Calculated properties

Crystal & Symmetry & System & Functional & Theoretical bandgap energy [eV] & experiment \\
\hline
rock-salt BaS & Fm-3m & - & HSE06 & 3.1 & band gap 4.0 eV \\
fluorite-type TiH$_{2}$ & - & at 2 GPa & r2SCAN & 0.0 & TiH2 (Fm-3m) at ambient pressure: band gap 0 eV (metallic, no gap) \\
3R-CaSi$_{2}$ & R$\bar{3}$m & +2.4% uniaxial strain parallel to [1$\bar{1}$00] & PBEsol & 0.0 & unstrained CaSi2 (3-layer polytype, R-3m): band gap 0 eV (metallic, no gap) \\
alpha-GeTe & - & at 1.5 GPa & B3LYP & 1.0 & GeTe (R3m) at ambient pressure: optical gap 0.5 eV \\
Nowotny–Juza ZnLiP & - & - & GW (G0W0@PBE) & 1.8 & band gap 2.04 eV (half-Heusler) \\
rock-salt PbTe & - & - & HSE06 & 1.1 & band gap 0.29 eV (NaCl type, at L) \\
BN & F-43m & -1.2% uniaxial strain along [110] & PBEsol & 4.2 & unstrained BN (cubic (zincblende), F-43m): band gap 6.0 eV (indirect) \\
tetragonal B$_{2}$AsSb & P$\bar{4}$m2 & +3.6% equibiaxial strain in (001), other strain components zero & HSE06@PBE & 1.1 & - \\
sphalerite (ZnS) & - & +1.6% equibiaxial strain in (001), other strain components zero & GW (G0W0@PBE) & 3.2 & unstrained ZnS (β, F-43m): band gap 3.54 eV (300 K) \\
wurtzite BeO & P6$_{3}$mc & at 12 GPa & GW (G0W0@PBE) & 11.0 & BeO (P63mc) at ambient pressure: band gap 10.6 eV \\
cubic Be-Pt compound Be$_{5}$Pt & F$\bar{4}$3m & using the Be$_{5}$Co cell parameters & LDA & 0.2 & - \\
cubic Pb & Fm$\bar{3}$m & - & AM05 & 0.0 & band gap 0 eV (a metal, no gap) \\
CoPtO$_{2}$ delafossite & - & +4.5% (0001) biaxial strain & PBE+U & 0.0 & unstrained CoPtO2 (delafossite 3R, R-3m): band gap 0 eV (metallic, no gap) \\
cubic Na$_{4}$ClF$_{3}$ & Pm$\bar{3}$m & - & HSE06@PBE & 7.6 & - \\
ruarsite (RuAsS) & - & - & LDA & 1.0 & optical gap 1.2 eV (arsenopyrite type, 298 K, approximate, diffuse reflectance) \\
CaMg2SbAs & P3m1 & 1 + 1 superlattice & HSE06@PBE & 1.6 & - \\
trigonal Ru-Rh-Ag compound Ru$_{2}$RhAg & P3m1 & - & PBEsol & 0.0 & - \\
cubic Zr-Sc compound Zr$_{3}$Sc & Pm$\bar{3}$m & - & PBEsol & 0.0 & - \\
half-Heusler ZrNiSn & F-43m & - & r2SCANh & 0.9 & band gap 0.45 eV (half-Heusler, single crystal, optical reflectivity with Kramers-Kronig analysis) \\
hexagonal YSeH & P$\bar{6}$m2 & +2.4% uniaxial strain parallel to [11$\bar{2}$0] & GW (G0W0@PBE) & 2.3 & - \\
Al2AsSb & P-4m2 & +1% biaxial strain in the (001) plane & HSE03 & 1.2 & - \\
B2 LiMg & Pm-3m & - & PBE+D3(BJ) & 0.0 & - \\
vacancy-ordered double perovskite Rb$_{2}$TeBr$_{6}$ & Fm$\bar{3}$m & - & LDA & 1.9 & optical gap 2.07 eV (powder, UV-visible absorption edge) \\
cubic Li$_{2}$S & - & - & PBEsol & 3.2 & - \\
WMoN2 & Pmm2 & - & PBEsol & 0.0 & - \\
AlBPSb & P3m1 & at 9 GPa & PBE0 & 1.8 & - \\
zinc-blende InP & F$\bar{4}$3m & -1.5% (001) biaxial strain & LDA & 0.4 & unstrained InP (sphalerite, F-43m): band gap 1.3 eV \\
hexagonal diamond Si & - & strained +1.5% in shear between [1$\bar{1}$00] and [11$\bar{2}$0] & HSE06@PBE & 0.8 & unstrained Si (4-layer polytype, P63/mmc): band gap 1.2 eV (optical transmission) \\
tetragonal vanadium tungsten germanide (VWGe$_{4}$) & P4/mmm & - & PBEsol & 0.0 & - \\
beta-Li$_{3}$Sb & - & -1% uniaxial strain parallel to [111] & LDA & 0.7 & unstrained Li3Sb (β, Fm-3m): band gap 1.25 eV \\
tetragonal yttrium lutetium vanadium oxide (YLuV$_{2}$O$_{8}$) & I$\bar{4}$m2 & - & HSE06 & 4.5 & - \\
tetragonal Au-Ta compound AuTa & P4/mmm & using the AuCu cell parameters & PBEsol & 0.0 & - \\